First-principles data

huntite-type GdCr3(BO3)4 was studied in HSE, where its theoretical E_gap equals 4.79 eV. Within HSE, SrOsO4 [Pbcm, #57] is found to have a theoretical E_gap of 1.18 eV. Within HSE, CsNa3PbO4 [P-1, #2] is found to have a theoretical E_gap of 3.03 eV. Ba2HfAs3 [Cmcm, #63] was studied in r2SCAN+rVV10, where its theoretical E_gap equals 0.00 eV. KSrBi [Pnma, #62] was studied in HSE, where its theoretical E_gap equals 1.27 eV. In experiments on NiGa2S4 (trigonal layered, P-3m1), the optical gap is 1.5 eV (single crystal, reflectance with Kramers-Kronig analysis). NiGa2S4 [C2, #5] was studied in HSE, where its theoretical E_gap equals 2.24 eV. Ag2BiF5 [Pnma, #62] was studied in r²SCAN, where its theoretical E_gap equals 3.13 eV. As measured, LaO (NaCl type, Fm-3m) has a band gap of 0 eV (metallic, no gap). Within HSE, LaO [P63/m, #176] is found to have a theoretical E_gap of 0.00 eV. Na2Hf2ZrS6 [C2/m, #12] was studied in r²SCAN, where its theoretical E_gap equals 0.00 eV. MnTcO4F [C2/m, #12] was studied in HSE, where its theoretical E_gap equals 2.24 eV. Within HSE, WO(PO4) [P212121, #19] is found to have a theoretical E_gap of 0.91 eV. Ni2CoV3(PO4)6 [P1] was studied in HSE, where its theoretical E_gap equals 1.37 eV. Within HSE, TlFeAlF6 [C2, #5] is found to have a theoretical E_gap of 4.00 eV. SrCa2Ir [Cmcm, #63] was studied in r²SCAN, where its theoretical E_gap equals 0.00 eV. Within HSE, Rh3Zn3Sb [R-3m, #166] is found to have a theoretical E_gap of 0.00 eV. Within HSE, Ba2InTe4 [P-1, #2] is found to have a theoretical E_gap of 1.17 eV.